Computed values

Na2TaNbO6 (space group R3), +3% biaxial strain in the (0001) plane; GGA-PBE; calculated min. direct gap 2.651 eV
cubic AgCu2Sn (space group F-43m, #216); GGA-PBEsol; E_f 0.1 eV atom⁻¹
monoclinic Pb3SSe2 (space group C2/m, #12), +1.2% biaxial strain in the (001) plane; r2SCAN meta-GGA; E(ε) − E(0) 1.866 meV atom⁻¹; average in-plane stress (σ_xx + σ_yy)/2 (tensile > 0) 0.881 GPa
Mn2TeO6 (space group P42/mnm), -3% uniaxial strain along [110]; GGA-PBEsol; mean transverse normal strain 0.487 %
monoclinic SnGe4Si7 (space group Cm, #8); r2SCAN meta-GGA; bulk modulus B 82 GPa
rhombohedral Al2PAs (space group R3m, #160); PBE+D3(BJ); mean atomic volume 22 A^3/atom
rhombohedral HfVO4 (space group R-3m, #166); PET-OMat-S (machine-learned potential) (remark: without LO-TO splitting); highest-frequency Γ mode without LO–TO splitting 577 cm-1
α-TiNBr (space group Pmmn), -1.5% uniaxial strain along [001]; MACE-MPA-0+D3(BJ) (machine-learned potential) (remark: without LO-TO splitting); highest-frequency Γ mode without LO–TO splitting 584 cm-1
monoclinic HfNbCN (space group P2_1/m, #11); r2SCAN+D3(BJ); D(E) averaged from about 0.4 eV below to about 0.4 eV above E_F 0.315 states/eV per atom; relative energy vs. R3m ordering -8.194 meV atom⁻¹
β-Co, -1% uniaxial strain along [110]; EAM (force field); mean atomic volume 11 A^3/atom [experiment: unstrained Co (Fm-3m): volume = 11.13 Å³/atom (291 K, diffraction)]
orthorhombic Pt10AuAlP2 (space group Pmmm, #47), +1.5% biaxial strain in the (001) plane; MACE-MPA-0 (machine-learned potential); E(ε) − E(0) 4.159 meV atom⁻¹; average in-plane stress (σ_xx + σ_yy)/2 (tensile > 0) 2.757 GPa
trigonal Hf4ZrSe10 (space group P-3m1, #164), -2.4% biaxial strain in the (0001) plane; r2SCAN+D3(BJ); mean atomic volume 24 A^3/atom